[DFT (PBE)] CdO4PbZn (Pmma): calculated E_gap = 0.00 eV
[DFT (r2SCAN)] BSb (Fmm2): calculated E_gap = 0.00 eV
[DFT (PBE)] CuPt-ordered InSb0.5As0.5, -1.2% biaxial strain parallel to (0001): calculated E_gap = 0.00 eV [measured: InSb0.5As0.5 (alloy, zinc blende, F-43m): band gap 0.11 eV (film, 5 K, magneto-infrared transmission)]
[MS2] iron monoboride (Pnma), uniaxial [100] strain of -3%: calculated E_gap = 0.00 eV [measured: unstrained FeB (Pnma): band gap 0 eV (a metal, no gap)]
[HSEsol] F3LiMn (Pm-3m): calculated E_gap = 3.31 eV
[HSE06@PBE] N8TeWZn6 (Pm), uniaxial [001] strain of -1.2%: calculated E_gap = 2.54 eV
[DFT (PBEsol)] GaP (R-3m), +1% biaxial strain in the (11-20) plane, other dimensions held: calculated E_gap = 0.61 eV [measured: GaP (phase not stated): band gap 2.26 eV (indirect, p-type)]
[DFT (PBE)] ordered In0.5Ga0.5As0.75Sb0.25 (P3m1): calculated E_gap = 0.00 eV
[HSE06@PBE] HfO4Sn (P-3m1): calculated E_gap = 3.66 eV
[DFT (PBEsol)] CoFe (P-6m2), uniaxial [0001] strain of +1% (remark: doubtful): calculated E_gap = 0.00 eV [measured: unstrained CoFe (phase not stated): band gap 0 eV (metallic, no gap)]
[DFT (r2SCAN)] Ba2O6RuTa (P4/mmm), uniaxial [100] strain of -2%: calculated E_gap = 0.00 eV
[hybrid DFT (HSE06)] MoSSe (P63mc): calculated E_gap = 1.18 eV [measured: MoSSe (Janus 1H monolayer, P3m1): optical gap 1.75 eV (monolayer, 77 K, photoluminescence)]
[DFT (PBEsol)] InN7Sc4Y2 (I4mm), strained +0.75% in shear between [100] and [001] (remark: doubtful: the gap is so narrow that the bands may be crossed or inverted): calculated E_gap = 0.07 eV
[vdW-DF-cx] PtSSe (Cm): calculated E_gap = 0.00 eV
[RPBE] NaSbSeTe, 2D slab, uniaxial ε = -2.4% along the shortest lattice translation: calculated E_gap = 0.59 eV
[WC] ordered NiSi0.25Ge0.75 (Pmn21), uniaxial [001] strain of -1.5%: calculated E_gap = 0.00 eV
[hybrid DFT (HSE06)] beta-caesium chloride: calculated E_gap = 6.16 eV [measured: CsCl (CsCl type, Pm-3m): band gap 8.3 eV (mostly low-temperature values)]
[LAK] GaInO3 (R-3), -2.4% strain along the [1-100] axis, no transverse cell relaxation: calculated E_gap = 2.62 eV [measured: unstrained GaInO3 (β-Ga2O3 type, C2/m): band gap 3.3 eV (approximate)]
[DFT (LDA)] zirconium(IV) carbide (R3m): calculated E_gap = 0.00 eV
[DFT (r2SCAN)] CGeSi4Sn2 (Cm), +0.75% biaxial strain parallel to (001): calculated E_gap = 0.00 eV
[TPSS] CHf2N2Ti (P-3m1), constrained to the Hf2ZrCN2 lattice: calculated E_gap = 0.00 eV
[HSE06@PBE] ordered Ge0.4Si0.6C (P3m1), +1.5% biaxial strain parallel to (0001): calculated E_gap = 2.78 eV
[DFT (PBEsol)] ordered Al0.25In0.75Sb0.25P0.75 (R3m): calculated E_gap = 0.35 eV
[hybrid DFT (HSE06)] InScZnO4 (R3m), +3% uniaxial strain along [1-100], other dimensions held: calculated E_gap = 3.31 eV